TiNiGe (Pnma), biaxially strained by -1.5% in the (001) plane | r2SCAN | unit-cell edge length a 6.135 Å | unit-cell edge length b 3.669 Å | lattice parameter c 7.175 Å | D_calc 7.371 g cm⁻³ | mean nearest-neighbour (NN) spacing 2.421 Å | smallest first-neighbour distance of titanium 2.576 Å [observed: TiNiGe (Pnma): a = 6.244, b = 3.747, c = 7.147 Å (powder, experimental cell quoted from ICSD 53862, on the paper's own axes); unstrained TiNiGe (NiTiSi type, Pnma): density = 7.11 g/cm³ (293 K, X-ray density, X-ray diffraction)]